## Sr2MnHgO2Se2 (space group Cm, monoclinic)
PET-OMat-S (machine-learned potential) results
B0: 50 GPa

## RbCrSe2 (space group R3m, rhombohedral)
mTASK results
largest on-site spin moment: 3.619 μ_B

## NbRuP (space group F-43m, cubic)
LDA results
Hill-averaged shear modulus GH: 76.35 GPa
isotropic Young's modulus in the Voigt–Reuss–Hill (VRH) scheme: 205.9 GPa
single-crystal elastic constant C11: 300.7 GPa
single-crystal elastic constant C12: 189.1 GPa
single-crystal elastic constant C44: 94.21 GPa
ν_VRH: 0.348

## BaBe2Sb2 (space group I4/mmm, tetragonal)
PBEsol results
E_form: -0.34 eV/atom

## CuAl2-type Ta2Ni (space group I4/mcm)
rMS-RPBEl results
average volume per atom: 15.4 Å3/atom
measured: volume 15.69 Å³/atom (diffraction)

## Ba3MoO6 (space group C2/m, monoclinic), -0.75% biaxial strain in the (001) plane
AK13 results
calculated bandgap energy: 2.56 eV

## ordered PbSe0.75S1.25 (space group Cm, monoclinic)
HSE06 results
E_form: 0.02 eV/atom

## ordered LiTe0.5S1.5 (space group Cc, monoclinic)
mBEEF results
remark: doubtful: it includes the strain energy of another functional's geometry
E_form: -0.76 eV/atom